Calculated properties

Calculations on the thallium vanadium oxide Tl3VO4 in P63, No. 173 with r²SCAN+rVV10 yield a mean atomic volume of 19.4 Å³ per atom. With r2SCAN, we obtain for the tantalum beryllium boride TaBeB in P63/mmc, No. 194 a mean atomic volume of 9.9 Å³ per atom. Calculations on the sodium platinum selenide Na2PtSe2 in Cmc21, No. 36 with r²SCAN+rVV10 yield a mean atomic volume of 22.1 Å³ per atom. With r2SCAN, we obtain for the sodium aluminum selenide NaAlSe2 in Pna21, No. 33 a mean atomic volume of 26.5 Å³ per atom. When NaAlSe2 (C2/c) is measured, the volume is 24.88 Å³/atom (diffraction). Calculations on the cesium bismuth telluride CsBiTe in P4/nmm, No. 129 with r²SCAN+rVV10 yield a mean atomic volume of 41.6 Å³ per atom. With r2SCAN, we obtain for the vanadium chromium phosphide V3CrP4 in P-6m2, No. 187 a mean atomic volume of 13.0 Å³ per atom. Calculations on Cd3SnSe5 in C222 with r²SCAN+rVV10 yield a mean atomic volume of 28.5 Å³ per atom. Calculations on Li2Rh2PdZn in P4/mmm with r2SCAN yield a mean atomic volume of 12.9 Å³ per atom. With r2SCAN, we obtain for As8O13 in R3m, No. 160 a mean atomic volume of 16.9 Å³ per atom. Calculations on the potassium palladium fluoride K2PdF6 in P-3m1, No. 164 with r²SCAN+rVV10 yield a mean atomic volume of 14.0 Å³ per atom. In the lab, it shows a volume of 14.68 Å³/atom (diffraction). With r2SCAN, we obtain for KYNi3As3O in P4/nmm, No. 129 a mean atomic volume of 18.0 Å³ per atom. Calculations on Cs2PtAu in P-3m1 with r²SCAN+rVV10 yield a mean atomic volume of 36.5 Å³ per atom. With r2SCAN, we obtain for the cesium palladium thallium arsenide CsPdTlAs2 in Pmma, No. 51 a mean atomic volume of 32.8 Å³ per atom. Calculations on the niobium vanadium nitride Nb2VN3 in P-62m, No. 189 with r2SCAN yield a mean atomic volume of 10.9 Å³ per atom. With r2SCAN, we obtain for the Li-Pt-Cd compound LiPt2Cd5 in R-3m, No. 166 a mean atomic volume of 17.8 Å³ per atom. With r2SCAN, we obtain for Pb(OH)I in Pnma a mean atomic volume of 22.1 Å³ per atom. When it is measured, the volume is 21.56 Å³/atom (diffraction). With r²SCAN+D4, we obtain for AcOBr in P4/nmm, No. 129 a mean atomic volume of 22.9 Å³ per atom. Measurements on AcOBr (P4/nmm) find a volume of 22.62 Å³/atom (diffraction). Calculations on KSbSe2 in Cc, No. 9 with r²SCAN+rVV10 yield a mean atomic volume of 33.3 Å³ per atom. When KSbSe2 (P-1) is measured, the volume is 30.48 Å³/atom (diffraction). With r2SCAN, we obtain for VCoB3 in Cmcm a mean atomic volume of 8.4 Å³ per atom. Experiment gives it a volume of 7.95 Å³/atom (diffraction). With r²SCAN+rVV10, we obtain for MgIBr in P3m1, No. 156 a mean atomic volume of 30.4 Å³ per atom. Calculations on the molybdenum nickel boride Mo3NiB3 in Cmcm, No. 63 with r2SCAN yield a mean atomic volume of 10.2 Å³ per atom. Calculations on KB2F7 in P1, No. 1 with r²SCAN+rVV10 yield a mean atomic volume of 12.9 Å³ per atom. Calculations on the potassium manganese phosphide KMnP in P4/nmm, No. 129 with r²SCAN+rVV10 yield a mean atomic volume of 22.3 Å³ per atom. As measured, it has a volume of 22.77 Å³/atom (diffraction). With r2SCAN, we obtain for the strontium lead arsenide SrPb2As2 in P-3m1, No. 164 a mean atomic volume of 31.7 Å³ per atom. With r²SCAN+U, we obtain for the lithium vanadium oxide LiVO2 in I41/amd, No. 141 a mean atomic volume of 8.8 Å³ per atom. With r2SCAN, we obtain for NbOCl3 in Ama2 a mean atomic volume of 28.4 Å³ per atom. As measured, NbOCl3 (P-421m) has a volume of 23.43 Å³/atom (diffraction). Calculations on the lithium nickel chromium oxide LiNi2CrO4 in Cmmm, No. 65 with r²SCAN+U yield a mean atomic volume of 9.0 Å³ per atom. Calculations on Mg2SbN3 in Cmcm, No. 63 with r²SCAN+rVV10 yield a mean atomic volume of 12.4 Å³ per atom. Calculations on the Mg-Pd-Sn compound MgPdSn in P63mc, No. 186 with PBEsol yield a mean atomic volume of 19.2 Å³ per atom. With r²SCAN+D4, we obtain for SiPCl in Pnnm a mean atomic volume of 23.0 Å³ per atom. With PBE, we obtain for ZrCuSi in P63/mmc a mean atomic volume of 15.9 Å³ per atom. Calculations on the calcium platinum silicide CaPtSi3 in Cmm2, No. 35 with r2SCAN yield a mean atomic volume of 18.5 Å³ per atom.